Calculated properties

crystal  symmetry  system  theory  remark  result  observed
Ba4O12Ru2TaZr  R-3m, No. 166  +0.5% equibiaxial strain in (0001)  r2SCAN meta-GGA  -  cell length a 5.910 Å; c 28.58 Å; D_calc 7.006 g/cc; mean NN distance 2.177 Å; shortest Ta nearest-neighbour distance 2.012 Å; longest Ta–neighbour distance in the first coordination sphere 2.012 Å  -
C40 Si2V  P6_222, No. 180  +0.5% equibiaxial strain in (11-20)  r2SCAN meta-GGA  -  cell length a 4.549 Å; c 6.353 Å; D_calc 4.702 g/cc; mean NN distance 2.482 Å; shortest V nearest-neighbour distance 2.499 Å; longest V–neighbour distance in the first coordination sphere 2.666 Å  unstrained Si2V (C40, P6222): density 4.71 g/cm³ (calculated from X-ray cell); unstrained Si2V (P6222): a = 4.571, c = 6.372 Å
Pt2S3Se3Sn  P3m1, No. 156  -  HSE06+D3  -  cell length a 3.645 Å; c 16.70 Å; D_calc 7.277 g/cc; mean NN distance 2.494 Å; shortest Sn nearest-neighbour distance 2.652 Å; longest Sn–neighbour distance in the first coordination sphere 2.656 Å  -
hcp Ni  P6_3/mmc, No. 194  uniaxially strained by -1.5% along [0001]  GGA-PBEsol  -  cell length a 2.457 Å; c 3.954 Å; D_calc 9.429 g/cc; mean NN distance 2.433 Å; shortest Ni nearest-neighbour distance 2.433 Å; longest Ni–neighbour distance in the first coordination sphere 2.457 Å  unstrained Ni (hexagonal, P63/mmc): a = 2.5, c = 4.09 Å (condensed from nickel vapour); unstrained Ni (α): density 8.9 g/cm³ (293 K)
Pt2SnGeSe2  P21  -  HSE06 hybrid DFT  -  cell length a 6.158 Å; b 6.129 Å; c 6.202 Å; D_calc 10.50 g/cc; mean NN distance 2.525 Å; angle β between the conventional lattice vectors a and c 91.61 deg  -
InPbSb  P63mc  +3% biaxial strain in the (0001) plane  r2SCAN meta-GGA  -  cell length a 4.533 Å; c 11.10 Å; D_calc 7.465 g/cc; mean NN distance 3.115 Å; shortest Sb nearest-neighbour distance 3.081 Å; longest Sb–neighbour distance in the first coordination sphere 3.183 Å  -
PbPd2  P6_3/mmc, No. 194  -  r2SCAN meta-GGA  -  cell length a 4.660 Å; c 5.751 Å; D_calc 12.90 g/cc; mean NN distance 2.752 Å  -
BaO4Tl2  Cmcm, No. 63  uniaxially strained by +0.5% along [001]  r2SCAN meta-GGA  -  cell length a 3.532 Å; b 11.38 Å; c 11.00 Å; D_calc 9.163 g/cc; mean NN distance 2.278 Å; shortest Ba nearest-neighbour distance 2.635 Å  -
Al5TiW2  P4/mmm, No. 123  -  r2SCAN meta-GGA  -  cell length a 3.869 Å; c 8.097 Å; D_calc 7.543 g/cc; mean NN distance 2.735 Å; shortest Ti nearest-neighbour distance 2.735 Å; longest Ti–neighbour distance in the first coordination sphere 2.802 Å  -
cubic BaSi2  -  P = 1.5 GPa  HSE06 hybrid DFT  -  cell length a 6.656 Å; D_calc 4.358 g/cc; mean NN distance 2.732 Å; shortest Ba nearest-neighbour distance 3.350 Å; longest Ba–neighbour distance in the first coordination sphere 3.381 Å; ΔV/V -2.417 %  BaSi2 (SrSi2 type, P4332) at ambient pressure: a = 6.715 Å; BaSi2 (orthorhombic BaSi2 type, Pnma) at ambient pressure: density 3.68 g/cm³
MgSc2O  R-3m  -  r2SCAN meta-GGA  -  cell length a 3.229 Å; c 22.92 Å; D_calc 3.135 g/cc; mean NN distance 2.468 Å  -
Ge4IrPd2  P-1, No. 2  uniaxially strained by -1% along [001]  r2SCAN meta-GGA  -  cell length a 3.339 Å; b 6.287 Å; c 6.385 Å; D_calc 9.874 g/cc; mean NN distance 2.500 Å; shortest Ge nearest-neighbour distance 2.490 Å  -
Cd6S2SeTe3  Cm, No. 8  -2% equibiaxial strain in (001)  r2SCAN meta-GGA  -  cell length a 14.39 Å; b 4.353 Å; c 12.75 Å; D_calc 5.504 g/cc; mean NN distance 2.642 Å; shortest Te nearest-neighbour distance 2.781 Å  -
Cu2MnZn  P4/mmm, No. 123  -  GGA-PBEsol  -  cell length a 2.650 Å; c 6.912 Å; D_calc 8.464 g/cc; mean NN distance 2.548 Å; shortest Mn nearest-neighbour distance 2.551 Å; longest Mn–neighbour distance in the first coordination sphere 2.650 Å  -
Co4HfSc3  Pmmm, No. 47  -0.75% equibiaxial strain in (001)  GGA-PBEsol  -  cell length a 3.072 Å; b 4.327 Å; c 8.782 Å; D_calc 7.811 g/cc; mean NN distance 2.645 Å; shortest Hf nearest-neighbour distance 2.629 Å  -
CuNb16Pt  Cmmm, No. 65  +0.8% equibiaxial strain in (010)  r2SCAN meta-GGA  -  cell length a 10.01 Å; b 13.66 Å; c 4.635 Å; D_calc 9.145 g/cc; mean NN distance 2.785 Å; shortest Pt nearest-neighbour distance 2.818 Å  -
C8H4As2  P2_1/c, No. 14  -  HSE06+D3  -  cell length a 4.370 Å; b 8.204 Å; c 12.56 Å; D_calc 1.891 g/cc; mean NN distance 1.257 Å; angle β between the conventional lattice vectors a and c 102.9 deg  -
C2H4S2  Pna2_1, No. 33  P = 4.5 GPa  HSE06+D3  -  cell length a 11.33 Å; b 3.577 Å; c 8.553 Å; D_calc 1.766 g/cc; mean NN distance 1.272 Å; shortest S nearest-neighbour distance 1.355 Å  -
PbCd4Te5  R3m  -  r2SCAN meta-GGA  -  cell length a 4.655 Å; c 59.91 Å; D_calc 5.737 g/cc; mean NN distance 2.867 Å  -
wurtz-stannite Cu2GeSe4Zn  -  -  HSE06 hybrid DFT  -  cell length a 7.869 Å; b 6.885 Å; c 6.530 Å; D_calc 5.453 g/cc; mean NN distance 2.398 Å  Cu2GeSe4Zn (tetragonal): density 5.54 g/cm³ (calculated from lattice parameters)
CH7P7O4  Pc, No. 7  P = 3 GPa  rVV10  -  cell length a 3.681 Å; b 8.333 Å; c 15.84 Å; D_calc 2.058 g/cc; mean NN distance 1.498 Å; shortest P nearest-neighbour distance 1.415 Å  -
LaNi7O12  Im-3, No. 204  P = 9 GPa  r2SCAN meta-GGA  -  cell length a 7.120 Å; D_calc 6.826 g/cc; mean NN distance 1.892 Å; shortest La nearest-neighbour distance 2.572 Å; longest La–neighbour distance in the first coordination sphere 2.572 Å; ΔV/V -3.688 %  -
rhombohedral AlBiO3  R3c, No. 161  -  HSE06 hybrid DFT  -  cell length a 5.365 Å; c 13.36 Å; D_calc 8.495 g/cc; mean NN distance 1.947 Å; shortest O nearest-neighbour distance 1.868 Å; longest O–neighbour distance in the first coordination sphere 1.982 Å  a = 5.375, c = 13.391 Å (powder), density 8.201 g/cm³ (perovskite, from unit-cell volume)
IO6RhSr  P312, No. 149  -  HSE06 hybrid DFT  doubtful: two programs disagree under PBEsol  cell length a 5.180 Å; mean NN distance 1.969 Å  -
Ni3Cu3Ga2  Pmmm  +3% biaxial strain in the (010) plane  r2SCAN meta-GGA  -  cell length a 3.723 Å; b 3.542 Å; c 7.128 Å; D_calc 8.942 g/cc; mean NN distance 2.499 Å; shortest Cu nearest-neighbour distance 2.501 Å  -
Cd5OTe4  I-4m2, No. 119  uniaxially strained by -1.2% along [001]  r2SCAN meta-GGA  -  cell length a 4.507 Å; c 29.58 Å; D_calc 6.015 g/cc; mean NN distance 2.671 Å; shortest Cd nearest-neighbour distance 2.332 Å; longest Cd–neighbour distance in the first coordination sphere 2.818 Å  -
V2MoO6  P-31m  -  r2SCAN meta-GGA  -  cell length a 4.861 Å; c 4.443 Å; D_calc 5.366 g/cc; mean NN distance 1.955 Å; shortest Mo nearest-neighbour distance 1.968 Å; longest Mo–neighbour distance in the first coordination sphere 1.968 Å  -
Al2CoCu2Nb  Pmma, No. 51  uniaxially strained by -2% along [010]  r2SCAN meta-GGA  -  cell length a 4.246 Å; b 2.787 Å; c 13.19 Å; D_calc 7.084 g/cc; mean NN distance 2.487 Å; shortest Cu nearest-neighbour distance 2.453 Å  -
C6H6N2OS2  P2_1, No. 4  -  r2SCAN+D3(BJ)  -  cell length a 9.023 Å; c 10.03 Å; D_calc 1.623 g/cc; mean NN distance 1.213 Å; angle β between the conventional lattice vectors a and c 116.2 deg; shortest H nearest-neighbour distance 1.012 Å  -
CuFePd2  I4/mmm, No. 139  parallel (FM) spin order  GGA-PBEsol  -  cell length a 3.875 Å; c 7.013 Å; D_calc 10.48 g/cc; mean NN distance 2.613 Å  -
As4BeSn2Zn  I-4, No. 82  -  r2SCAN meta-GGA  -  cell length a 5.733 Å; c 11.56 Å; D_calc 5.345 g/cc; mean NN distance 2.392 Å  -
Ba2IrO4  I4/mmm, No. 139  -1% equibiaxial strain in (001)  r2SCAN meta-GGA  -  cell length a 3.982 Å; c 13.44 Å; D_calc 8.274 g/cc; mean NN distance 2.214 Å; shortest O nearest-neighbour distance 1.991 Å; longest O–neighbour distance in the first coordination sphere 2.078 Å  unstrained Ba2IrO4 (K2NiF4-type layered perovskite, tetragonal, I4/mmm): a = 4.03, c = 13.333 Å